Calculated properties

crystal & symmetry & system & functional & result & experiment \\
\hline
CaIrP & I41md & - & r2SCAN & modulus of rigidity (G) 43 GPa; E 116 GPa & - \\
Bi$_{5}$K$_{2}$Na$_{13}$ & Immm, orthorhombic & - & r²SCAN+rVV10 & modulus of rigidity (G) 13 GPa; E 32 GPa & - \\
C$_{4}$Ta$_{2}$W$_{3}$ & P6$_{3}$/mmc, hexagonal & - & r2SCAN & modulus of rigidity (G) 177 GPa; E 453 GPa & - \\
C$_{4}$MoTa$_{3}$W & R3m, rhombohedral & without spin polarization & r2SCAN & modulus of rigidity (G) 179 GPa; E 454 GPa & - \\
half-Heusler CoSbTi & - & - & r2SCAN & modulus of rigidity (G) 85 GPa; E 215 GPa & Young's modulus 196 GPa (sound velocities) \\
La$_{2}$NiO$_{6}$Pt & R-3, rhombohedral & - & r2SCAN & modulus of rigidity (G) 68 GPa; E 180 GPa & - \\
ReCoAl2 & Fm-3m & - & r2SCAN & modulus of rigidity (G) 76.3 GPa; E 204 GPa & - \\
AlGeSc & Cmcm, orthorhombic & - & r2SCAN & modulus of rigidity (G) 63 GPa; E 155 GPa & - \\
Heusler Cu$_{2}$InSc & Fm-3m, cubic & - & PBE & modulus of rigidity (G) 44 GPa; E 116 GPa & - \\
Be$_{6}$Er$_{2}$O$_{9}$ & C2, monoclinic & - & PBE & modulus of rigidity (G) 83 GPa; E 209 GPa & - \\
TiNi4Zn3 & Im-3m & - & PBE & modulus of rigidity (G) 35.6 GPa; E 99 GPa & - \\
cubic NbO$_{3}$Rb & - & - & r2SCAN & modulus of rigidity (G) 127.9 GPa; E 314 GPa & - \\
L12 HfIr$_{3}$ & - & - & r2SCAN & modulus of rigidity (G) 168 GPa; E 425 GPa & - \\
C$_{2}$Cd$_{2}$Ti$_{3}$ & R-3m, rhombohedral & - & r2SCAN & modulus of rigidity (G) 81 GPa; E 200 GPa & - \\
BiZr & P6$_{3}$/mmc, hexagonal & - & r2SCAN & modulus of rigidity (G) 38 GPa; E 100 GPa & - \\
AlCGdLu$_{2}$ & P4/mmm, tetragonal & - & r2SCAN & modulus of rigidity (G) 73.1 GPa & - \\
Be$_{7}$Hf$_{3}$Ni$_{2}$ & R-3m, rhombohedral & - & r2SCAN & modulus of rigidity (G) 66 GPa; E 170 GPa & - \\
BiZnPd2O6 & Cccm & - & r²SCAN+rVV10 & modulus of rigidity (G) 67 GPa; E 179 GPa & - \\
EuLi$_{4}$Sb$_{2}$ & R-3m, rhombohedral & - & r²SCAN+rVV10 & modulus of rigidity (G) 29.2 GPa; E 68 GPa & - \\
BeI$_{2}$ & I-42d, tetragonal & without spin polarization & r²SCAN+rVV10 & modulus of rigidity (G) 12 GPa; E 29 GPa & - \\
Al2Zr2O5S2 & I4/mmm & - & PBE & modulus of rigidity (G) 75 GPa; E 194 GPa & - \\
W3MoO8 & P1 & - & r2SCAN & modulus of rigidity (G) 139 GPa; E 360 GPa & - \\
KTaSe3 & C2/m & no spin & r²SCAN+rVV10 & modulus of rigidity (G) 19 GPa; E 47.7 GPa & - \\
As$_{4}$CaRu$_{4}$Sr & Cmmm, orthorhombic & - & r2SCAN & modulus of rigidity (G) 47 GPa; E 118 GPa & - \\
Be5B7 & P-43m & - & PBE & modulus of rigidity (G) 196 GPa; E 442 GPa & - \\
CrIr$_{5}$Ru$_{2}$ & Cmmm, orthorhombic & - & PBE & modulus of rigidity (G) 211 GPa; E 517 GPa & - \\
AlCo$_{4}$Ga$_{2}$Mn & I4/mmm, tetragonal & - & r2SCAN & modulus of rigidity (G) 73 GPa; E 194 GPa & - \\
AsKSn & P6$_{3}$mc, hexagonal & - & r²SCAN+rVV10 & modulus of rigidity (G) 20 GPa; E 49 GPa & - \\
Ba2ZnO2Cl2 & I4/mmm & - & r2SCAN & modulus of rigidity (G) 28 GPa; E 72 GPa & - \\
O$_{6}$TeTm$_{2}$ & R-3, rhombohedral & without spin polarization & r²SCAN+rVV10 & modulus of rigidity (G) 30.6 GPa; E 61.4 GPa & - \\
CGe$_{2}$NbV$_{5}$ & Amm2, orthorhombic & - & r2SCAN & modulus of rigidity (G) 108 GPa; E 274 GPa & - \\
LiScTl & P-6m2, hexagonal & - & r2SCAN & modulus of rigidity (G) 32.6 GPa; E 81 GPa & - \\